{"formula": "Co3NbRu3Ta", "sg": "P4mm", "xc": "LDA", "mean atomic volume [A^3/atom]": 12.8}
{"formula": "FGaO4W", "sg": "P4/nmm", "xc": "PET-OMat-S (machine-learned potential)", "mean atomic volume [A^3/atom]": 13.9}
{"formula": "lithium azide", "sg": "R-3m", "xc": "MS-PBEl", "calculated bandgap [eV]": 4.09}
{"formula": "Cd2CuGaTe4", "sg": "I-42m", "xc": "optB88-vdW", "calculated minimum direct band gap [eV]": 0.270}
{"formula": "Ba2MgO6Se", "sg": "Fm-3m", "xc": "PET-OMAD-S (machine-learned potential)", "K_0 [GPa]": 127}
{"formula": "Bi3SSb2", "sg": "P-3m1", "xc": "GGA-PBEsol", "K_0 [GPa]": 61}
{"formula": "calcium titanate", "sg": "R-3", "case": "on the lattice of CaZrO3", "xc": "r²SCAN", "lowest zone-centre optic mode frequency (negative when imaginary) [cm⁻¹]": 158.1, "average high-frequency dielectric constant": 4.254, "long-wavelength index of refraction (isotropic average)": 2.062, "n_e − n_o": -0.282, "expt.": "unstrained CaTiO3 (Pnma): electronic permittivity = 5.7 (single crystal, infrared reflectivity fit); unstrained CaTiO3 (perovskite, Pnma): refractive index = 2.34 (at 589 nm), size of the birefringence = 0.017 (at 589 nm)"}
{"formula": "Sb2Se2Te", "sg": "R3m", "case": "+1% uniaxial strain along [0001], other dimensions held", "xc": "rev-vdW-DF2", "mean nearest-neighbour distance [angstrom]": 2.935, "shortest bond length from Sb to its first coordination sphere [angstrom]": 2.845, "longest Sb–neighbour distance in the first coordination sphere [angstrom]": 3.044}
{"formula": "HgS2SeZn2", "sg": "Cm", "xc": "HSE", "length of lattice vector a [angstrom]": 6.902, "b [angstrom]": 3.985, "unit cell dimension c [angstrom]": 10.24, "crystallographic density D_x [g/cm³]": 5.738, "mean nearest-neighbour distance [angstrom]": 2.416, "mean Zn–neighbor distance (4 nearest neighbors) [angstrom]": 2.408}
{"formula": "AuCsKP", "sg": "P2_1/m", "case": "at 2 GPa", "xc": "r²SCAN", "remark": "without LO-TO splitting", "highest-frequency Γ mode without LO–TO splitting [cm⁻¹]": 325}
{"formula": "Ga3SbN2", "sg": "Cmc21", "xc": "r²SCAN", "mean atomic volume [A^3/atom]": 15.6}
{"formula": "CGe2Si4Sn", "sg": "Pm", "case": "+1% biaxial strain in the (001) plane", "xc": "optPBE-vdW", "density of electronic states g(E) within roughly 0.2 eV on either side of the Fermi level [states/eV per atom]": 0.120, "energy relative to the unstrained structure [meV/atom]": 2.057, "average in-plane stress (tensile positive) [GPa]": 1.651}
{"formula": "PdPt2Sc2Zr", "sg": "C2/c", "case": "+2% biaxial strain in the (001) plane, other dimensions held", "xc": "r²SCAN", "mean nearest-neighbour distance [angstrom]": 2.779, "shortest bond length from Zr to its first coordination sphere [angstrom]": 2.764, "longest Zr–neighbour distance in the first coordination sphere [angstrom]": 2.823}
{"formula": "F2KTl", "sg": "R-3m", "xc": "rSCAN", "remark": "doubtful: it includes the strain energy of another functional's geometry", "E_form [eV/atom]": -2.36}
{"formula": "Ga3SSbSe4Te", "sg": "Cm", "xc": "AK13", "remark": "doubtful", "reciprocal of the direction-averaged inverse hole effective mass [m₀]": 1.550}
{"formula": "RbCuS", "sg": "I4/mmm", "xc": "LDA", "reciprocal of the direction-averaged inverse hole effective mass [m₀]": 1.395}
{"formula": "alpha-Ti", "sg": "P63/mmc", "case": "+1.5% shear strain between [11-20] and [1-100]", "xc": "PET-OMat-S (machine-learned potential)", "lowest zone-centre optic mode frequency (negative when imaginary) [cm⁻¹]": 96.30}
{"formula": "Ti5W", "sg": "P4/mmm", "xc": "GGA-PBEsol", "E_form [eV/atom]": 0.07}
{"formula": "SrGe2S3", "sg": "P-3m1", "xc": "PET-OMat-S (machine-learned potential)", "remark": "without LO-TO splitting", "highest-frequency Γ mode without LO–TO splitting [cm⁻¹]": 256}
{"formula": "AlNTi2 MAX phase", "case": "-1% biaxial strain in the (0001) plane", "xc": "HSE", "mean atomic volume [A^3/atom]": 12.7}
{"formula": "MgHfN2", "sg": "I41/amd", "xc": "HSE12s", "calculated minimum direct band gap [eV]": 1.864}
{"formula": "O2PdTl2", "sg": "Cmc2_1", "xc": "r2SCAN+D3(BJ)-ATM", "E_form [eV/atom]": -0.61}
{"formula": "Cd2MgSTe2", "sg": "Imm2", "xc": "r²SCAN", "lowest zone-centre optic mode frequency (negative when imaginary) [cm⁻¹]": 34.60, "average lattice thermal conductivity at room temperature [W/mK]": 4.494, "average lattice thermal conductivity of the isotopically pure crystal at room temperature [W/mK]": 4.576}
{"formula": "BrCl3HgK2", "sg": "Cm", "xc": "GGA-PBEsol", "E_form [eV/atom]": -1.40}